Computed values

| crystal | symmetry | case | observed | theory | remark | result |
|---|---|---|---|---|---|---|
| FePCl | Pmn21 | - | - | HSE06 | - | calculated smallest direct gap 2.222 eV |
| rhombohedral ordered Mg0.5Zn0.5O | R-3m | indium atom occupying a zinc lattice site (InZn), substituted fraction x = 1/7 | - | PBE | - | lattice constant a 3.081 Å; lattice constant c 15.06 Å; mean distance from the doped site to its 6 nearest neighbours 2.236 Å; change in volume per atom 4.345 % |
| orthorhombic TaWN2 | Pmm2 | carbon atom occupying a nitrogen lattice site (CN) (next to 6 Ta), substituted fraction x = 1/12 | - | PBE | - | density of states within about 0.4 eV of the Fermi level 0.359 states/eV per atom |
| Ta2O5 | Cmmm | Zr substituting for Ta, 25% Zr | - | LDA | - | lattice constant a 3.850 Å; lattice constant b 13.09 Å; lattice constant c 3.870 Å; mean distance from the doped site to its 6 nearest neighbours 2.071 Å; change in volume per atom 2.206 % |
| rhombohedral ordered AlAs0.75Sb0.25 | R3m | tellurium atom occupying an arsenic lattice site (TeAs) (site 2 of 3), substituted fraction x = 1/12 | - | LDA | - | calculated widest gap near the Fermi level 0.479 eV; calculated gap between filled and empty levels 0.000 eV |
| α-cristobalite SiO2 | - | - | SiO2 (phase not stated): band gap = 9.0 eV (300 K) | HSE06@PBE | - | calculated widest gap near the Fermi level 7.568 eV; calculated gap between filled and empty levels 7.568 eV |
| epsilon-GaSe | - | - | volume = 24.14 Å³/atom (diffraction) | PBE+D3(BJ) | - | volume 24.4 Å³ per atom |
| MoWTe4 | C2/m | sheet, 2 layers | - | r2SCAN+rVV10 | - | cleavage energy 0.38 J/m² |
| rocksalt TaC | Fm-3m | neutral carbon vacancy (VC), simulation box of 32 atoms | - | r2SCAN | - | mean outward shift of the defect site's first shell of neighbours 0.022 Å; largest shift of a host atom 0.022 Å |
| tetragonal MgO | P42/mnm | neutral oxygen vacancy (VO), simulation box of 32 atoms | undoped MgO (Fm-3m): band gap = 7.8 eV | HSE06@PBE | - | calculated widest gap near the Fermi level 2.818 eV; calculated gap between filled and empty levels 2.818 eV |
| pyrite-type NiS2 (001) | - | 11.0 Å thick layer | - | r2SCAN | doubtful: it includes the strain energy of another functional's geometry | surface energy 0.16 J/m² |
| triclinic HfSiC2 | P1 | phosphorus atom occupying a carbon lattice site (PC) (site 6 of 8), substituted fraction x = 1/16 | - | PET-OMat-S (machine-learned potential) | - | substitution energy -0.12 eV |
| CoPdNi | - | (11-20)-cut slab, thickness ≈ 8 Å, Pt substituted for the outermost Pd | - | r2SCAN | - | work function 4.70 eV |
| eta-MgZn2 | - | lithium atom occupying a magnesium lattice site (LiMg), 8.33% Li-doped | - | PBEsol | - | density of states within about 0.4 eV of the Fermi level 0.250 states/eV per atom |
| trigonal In2GaP3 (11-20) | P3m1 | 6.1 Å thick layer | - | PBEsol | - | mean distance to the nearest neighbour 2.431 Å; distance between the film's outermost nuclei 4.654 Å; shortest distance between two atoms 2.315 Å |
| cubic CoSbS (001) | P213 | 8.8 Å thick layer | - | LAK | doubtful: it includes the strain energy of another functional's geometry | surface energy 0.80 J/m² |